Simulation summary

OsOF3 [I4/m, #87] was studied in r2SCAN+rVV10, where its volume equals 12.6 Å³/atom. Within r²SCAN, Li2MnN2 [I-42d] is found to have a volume of 10.1 Å³/atom. AgBr2 (silver bromide) [R-3m, #166] was studied in HSEsol, where its volume equals 35.3 Å³/atom. Within PBE, magnesite (MgCO3) is found to have a volume of 9.7 Å³/atom. Measurements on it find a volume of 9.30 Å³/atom (diffraction). Within r²SCAN, Cs11Ni9O20 (cesium nickel oxide) [P1, #1] is found to have a volume of 22.8 Å³/atom. Within r²SCAN, AlSbOF6 [C2/m] is found to have a volume of 13.0 Å³/atom. V7Ru [P4/mmm] was studied in PBEsol, where its volume equals 12.9 Å³/atom. Within r²SCAN, Sc2Hf6Zr intermetallic [Cmcm, #63] is found to have a volume of 22.8 Å³/atom.